DFT results

We ran DFT-HSE06 on Y₃BiSe₆ (P2₁/m, #11) and found that its calculated direct band gap is 2.16 eV, its calculated E_gap with SO coupling is 1.48 eV and its calculated min. direct gap (incl. SOC) is 1.52 eV.

We ran DFT-r2SCAN on TiOF₂ (P4/mmm, #123) and found that its calculated direct band gap is 2.58 eV.

When Ba₂Cu₂RuO₆ (C2/m, #12) is calculated with DFT-HSE06, the calculated direct band gap is 0.58 eV.

When KPuO₂(CO₃) (P6₃/mmc, #194) is calculated with DFT-HSE06, the calculated direct band gap is 4.61 eV.

When Li2Pb3Cl8 (C2/m) is calculated with DFT-HSE06, the calculated direct band gap is 4.33 eV, the calculated E_gap with SO coupling is 3.81 eV and the calculated min. direct gap (incl. SOC) is 3.81 eV.

We ran DFT-HSE06 on EuMgZnN₂ (P3m1, #156) and found that its calculated direct band gap is 0.52 eV.

When Mg₃TeO₆ (R-3, #148) is calculated with DFT-HSE06, the calculated direct band gap is 5.34 eV, the calculated E_gap with SO coupling is 5.11 eV and the calculated min. direct gap (incl. SOC) is 5.34 eV.

We ran DFT-HSE06 on BaAg₂GeSe₂S₂ (C2, #5) and found that its calculated direct band gap is 1.36 eV and its calculated E_gap with SO coupling is 1.33 eV.

We ran DFT-HSE06 on NH₄N₂SO₂F₅ (P2₁/m, #11) and found that its calculated direct band gap is 5.68 eV and its calculated E_gap with SO coupling is 5.59 eV.

When CsHgF4 (C2/c) is calculated with DFT-r2SCAN, the calculated direct band gap is 0.90 eV and the calculated E_gap with SO coupling is 0.84 eV.

When hexagonal Tb(OH)₃ is calculated with DFT-HSE06 (remark: 4f levels left out), the calculated direct band gap is 5.49 eV.

We ran DFT-HSE06 on InTe (R3m) and found that its calculated direct band gap is 1.02 eV, its calculated E_gap with SO coupling is 0.91 eV and its calculated min. direct gap (incl. SOC) is 0.91 eV. As measured, InTe (I4/mcm) has a band gap of 0.22 eV (polycrystal, optical absorption). As measured, InTe (tetragonal TlSe-type, I4/mcm) has a band gap of 0.4 eV (77 K, scanning tunnelling spectroscopy).

We ran DFT-HSE06 on In₂S₃ (Imm2, #44) and found that its calculated direct band gap is 1.89 eV and its calculated E_gap with SO coupling is 1.83 eV. In the lab, In2S3 (β, I41/amd) shows a smallest direct gap of 2.03 eV (300 K, optical) and a band gap of 2.1 eV (indirect).

When Li₃Ce₂US₆ (C2/m, #12) is calculated with DFT-HSE06, the calculated direct band gap is 0.96 eV.

When Na₃Bi₂NpTe₆ (C2/m, #12) is calculated with DFT-HSE06, the calculated direct band gap is 2.32 eV.

We ran DFT-HSE06 on Cu₂InIrO₆ (C2/c, #15) and found that its calculated direct band gap is 1.25 eV.

We ran DFT-HSE06 on RbLaTeBr2 (Cmcm) and found that its calculated direct band gap is 1.78 eV, its calculated E_gap with SO coupling is 1.50 eV and its calculated min. direct gap (incl. SOC) is 1.50 eV.

When AmV₂(P₂O₇)₂ (P-1, #2) is calculated with DFT-HSE06, the calculated direct band gap is 0.20 eV.

When Cs₂LaNdSe₄ (P2/m, #10) is calculated with DFT-HSE06 (remark: 4f levels left out), the calculated direct band gap is 2.73 eV.

We ran r2SCAN+rVV10 on Mg₂SnI₆ (C2/m, #12) and found that its calculated direct band gap is 2.83 eV and its calculated E_gap with SO coupling is 2.50 eV.

When C12H8N4O14Pr2 (C2/c) is calculated with DFT-HSE06 (remark: 4f levels left out), the calculated direct band gap is 4.54 eV.

We ran DFT-HSE06 on Cs3Ba2NpO6 (C2/m) and found that its calculated direct band gap is 2.73 eV.

When Sr₂BiCuO₆ (C2/m, #12) is calculated with DFT-HSE06, the calculated direct band gap is 2.48 eV, the calculated E_gap with SO coupling is 2.07 eV and the calculated min. direct gap (incl. SOC) is 2.48 eV.

When GaAsO₄·H₂O (C2/c, #15) is calculated with DFT-r2SCAN, the calculated direct band gap is 3.91 eV.

When C₂₀H₂₈Cu₃N₄O₁₆ (P-1, #2) is calculated with DFT-HSE06, the calculated direct band gap is 4.02 eV.

We ran DFT-HSE06 on CaInVF₆ (P312, #149) and found that its calculated direct band gap is 3.24 eV.

We ran DFT-HSE06 on CeIClF (R3m) and found that its calculated direct band gap is 4.04 eV.

We ran DFT-HSE06 on Na₃Bi₂VSe₆ (C2/m, #12) and found that its calculated direct band gap is 1.46 eV and its calculated E_gap with SO coupling is 1.33 eV.

When BaCoIO₆ (P312, #149) is calculated with DFT-r2SCAN, the calculated direct band gap is 2.09 eV and the calculated E_gap with SO coupling is 2.06 eV.

When KCeCu₂F₈ (I422, #97) is calculated with DFT-HSE06, the calculated direct band gap is 1.93 eV.

When Na₄LiBr₅ (R-3m, #166) is calculated with r2SCAN+rVV10, the calculated direct band gap is 5.09 eV.

When PbCm2Br2 (P-3m1) is calculated with DFT-HSE06, the calculated direct band gap is 0.36 eV.